DFT results

rhombohedral RbIrS$_2$ (R$\bar{3}$m, #166) by r²SCAN => a 3.735 Å, unit-cell parameter c 21.00 Å, density 6.712 g/cc, mean nearest-neighbour distance 2.623 Å
tetradymite-type Bi$_2$Se$_2$Te by HSE06+D3(BJ) => calculated energy gap 1.06 eV; vs measured: Bi2Se2Te (alloy, R-3m): band gap 0.25 eV (ARPES at 10-80 K)
hexagonal MoPd$_3$ (P6$_3$/mmc, #194) by HSE => N(E) within ~0.2 eV of E$_F$ 0.648 states/eV per atom
cubic Sr$_2$Ge (Fm$\bar{3}$m, #225) by SevenNet-0 (machine-learned potential) => E$_{form}$ -0.57 eV/atom
hexagonal SrPtZn (P$\bar{6}$m2, #187) by GGA-PBEsol => ρ(300 K) 11.5 μΩ-cm
trigonal MgLaNi$_2$Sb$_2$ (P$\bar{3}$m1, #164) by HSE => N(E) within ~0.2 eV of E$_F$ 0.389 states/eV per atom, arithmetic mean of the Voigt and Reuss shear moduli 43.55 GPa, polycrystalline Young's modulus (Hill) 113.0 GPa, stiffness matrix element C11 171.8 GPa, stiffness matrix element C12 73.10 GPa, stiffness matrix element C13 56.39 GPa
tetragonal Be$_2$Mg$_2$SeTe$_3$ (P$\bar{4}$m2, #115) by HSE => electron effective mass 0.32 m0
tetragonal NbRh$_2$Pt (P4/mmm, #123) by rev-vdW-DF2 (remark: doubtful: it includes the strain energy of another functional's geometry) => E$_{form}$ -0.59 eV/atom
Sr2ScNbO6 (C2/m) by GGA-PBEsol => lowest zone-center optical phonon frequency (negative if imaginary) 61.03 cm^-1, average high-frequency dielectric constant 4.989, static refractive index n(0) averaged over directions 2.234
monoclinic LuWO$_4$ (P2/c, #13), at 15 GPa by r2SCAN+SOC => cell volume per atom 10.9 Å3/atom
orthorhombic Ba$_2$SrZnS$_4$ (Cmmm, #65) by RS-DDH => calculated energy gap 2.53 eV
tetragonal Zr$_4$TiGa (P4/mmm, #123) by HSE => E$_{form}$ -0.13 eV/atom
cubic ScHfMo$_4$ (F$\bar{4}$3m, #216) by PET-MAD-S 1.6 (machine-learned potential) => cell volume per atom 18.1 Å3/atom
BaSnF6 (Fm-3m), (001) biaxial strain, ε∥ = +1.6%, ε⊥ = 0 by DD-r2SCANH+SOC => calculated direct band gap 12.78 eV
BaAs (C2/m) by GGA-PBEsol => cell volume per atom 32.0 Å3/atom
orthorhombic Ca$_2$CuO$_3$ (Immm, #71), -1% uniaxial strain along [100] by PBEsol+DMFT => largest long-lived d-shell local moment in the paramagnetic state 0.751 μ_B, max. d-shell μ$_{inst}$ 0.905 μ_B
tetragonal YZnNiSn$_2$ (I$\bar{4}$m2, #119) by GGA-PBEsol => cell volume per atom 20.0 Å3/atom
rhombohedral GaAl$_7$N$_4$As$_4$ (R3m, #160) by PET-OMAD-S (machine-learned potential) => bulk elastic modulus 100 GPa
tetragonal LaAuAl$_5$ (P4/mmm, #123) by PET-OMAD-S (machine-learned potential) => stiffness matrix element C44 42.30 GPa, Poisson's ratio (Voigt–Reuss–Hill average) 0.278, longitudinal wave velocity of the polycrystalline aggregate 4.941 km s⁻¹, polycrystalline transverse sound velocity 2.741 km s⁻¹, Debye temperature from elastic wave velocities 337.7 K
triclinic Y$_3$Zr$_3$Sb$_2$As$_4$ (P$\bar{1}$, #2) by vdW-DF3-opt1 => cell volume per atom 23.2 Å3/atom
Ca5Se4Te (I4/m) by GGA-PBEsol (remark: doubtful) => electron effective mass 0.37 m0
monoclinic Pt$_4$Ni (C2/m, #12) by DFT-LDA => calculated energy gap 0.00 eV
monoclinic ordered Sc$_{0.75}$In$_{0.25}$N (C2/m, #12) by GGA-PBEsol => calculated energy gap 0.93 eV
rhombohedral Ti$_3$MoC$_3$N (R3m, #160) by r2SCAN+SOC => N(E) within ~0.2 eV of E$_F$ 0.368 states/eV per atom